First-principles data

We ran PET-OMat-S (machine-learned potential) on Ta₂Nb₂AsBi₃ (#25) and found that its B0 is 121 GPa. When IrPtSn4 (P4/mmm) is calculated with r²SCAN, the 300 K lattice-scattering resistivity in the basal plane is 9.613 uOhm cm, the e-ph resistivity at 300 K (I ∥ c) is 11.30 uOhm cm, the electron-phonon interaction constant lambda is 0.239 and the electron MFP at 300 K is 20.38 nm. We ran r²SCAN on Hf2ZrTi3N6 (C2/m) (+1.6% uniaxial strain along [100]) and found that its near-Fermi-level density of states (DOS, window half-width ≈ 0.4 eV) is 0.389 states/eV per atom, its elastic strain energy is 3.259 meV atom⁻¹ and its stress along the uniaxial loading direction (positive for tension) is 6.145 GPa. When Al₂PtNb (#123) (uniaxial ε_[001] = +1.5%, ε⊥ = 0) is calculated with GGA-PBEsol (remark: without LO-TO splitting), the top zone-centre optical mode is 333 1/cm. We ran rVV10 on Bi₂Te₃ (#12) and found that its E_f is -0.16 eV/atom. In experiments on Bi2Te3 (R-3m), the formation enthalpy is -77.4 kJ/mol (298 K). We ran r2SCAN+SOC on IrTi (#63) and found that its near-Fermi-level density of states (DOS, window half-width ≈ 0.2 eV) is 0.751 states/eV per atom. We ran r²SCAN on MoScN₃ (#63) and found that its calculated lowest direct band-gap energy E_dir is 0.764 eV. When ZnBeSeTe (#25) (uniaxially strained by +3.6% along [001]) is calculated with HSE, the calculated lowest direct band-gap energy E_dir is 2.286 eV. We ran GGA-PBEsol on IrSi (P4/nmm) (remark: doubtful: the cell is unstable against strain in DFT) and found that its stiffness matrix element C11 is 173.6 GPa, its stiffness matrix element C12 is 353.4 GPa, its stiffness matrix element C13 is 181.6 GPa, its stiffness matrix element C33 is 315.8 GPa and its stiffness matrix element C44 is 73.47 GPa. We ran GAM on CSiGe₂ (#25) and found that its near-Fermi-level density of states (DOS, window half-width ≈ 0.2 eV) is 0.227 states/eV per atom and its avg. Fermi velocity vF is 8.900 10⁵ m/s. When In₄Ga₂P₃Bi₃ (#25) is calculated with r²SCAN, the calculated band-gap energy is 0.00 eV. When Ga₆InP₇ (#160) is calculated with GGA-PBEsol, the calculated lowest direct band-gap energy E_dir is 1.121 eV. We ran LDA on vacancy-ordered double perovskite Cs2GeCl6 (Fm-3m) and found that its mean atomic volume is 26.7 Å³ per atom. In experiments on Cs2GeCl6 (Fm-3m), the volume is 29.56 Å³/atom (diffraction). When Ni₄Nb₄SiGe₃ (#107) is calculated with GGA-PBEsol, the E_f is -0.58 eV/atom. We ran r²SCAN on AuCuRb₂C₄ (#47) (remark: doubtful) and found that its hole conductivity effective mass (directional harmonic mean) is 1.020 mₑ. When ZnCd₂BeS₄ (#160) is calculated with optB86b-vdW, the calculated lowest direct band-gap energy E_dir is 1.494 eV. We ran r2SCAN+SOC on SnPb₂Se₂Te (#164) (biaxial ε∥ = +1.5%, (10-10) plane) and found that its mean atomic volume is 30.8 Å³ per atom. We ran GGA-PBEsol on Ru₄GeSi₃ (#146) and found that its calculated band-gap energy is 0.18 eV. When NbTiSSe3 (P3m1) is calculated with rVV10, the lowest q = 0 optical phonon frequency ν_opt (minus sign if imaginary) is 20.73 1/cm. We ran PET-MAD-S 1.6+D3(BJ) (machine-learned potential) on CsKSeF6 (P312) and found that its lowest q = 0 optical phonon frequency ν_opt (minus sign if imaginary) is -59.52 1/cm. We ran EAM (force field) on Al₂AgAu (#123) (remark: without LO-TO splitting) and found that its top zone-centre optical mode is 254 1/cm. We ran SCAN on Mg2CdS2Se (Cmc21) and found that its hole conductivity effective mass (directional harmonic mean) is 0.687 mₑ. When HfS₂BrCl (#1) is calculated with HLE17, the hole conductivity effective mass (directional harmonic mean) is 3.007 mₑ. When CuGaSSe (I212121) is calculated with r²SCAN, the lowest q = 0 optical phonon frequency ν_opt (minus sign if imaginary) is 67.66 1/cm, the mean phonon thermal conductivity κph at a temperature of 300 K is 7.131 W/(m·K) and the directionally averaged lattice thermal conductivity at 300 K without isotope scattering is 7.193 W/(m·K).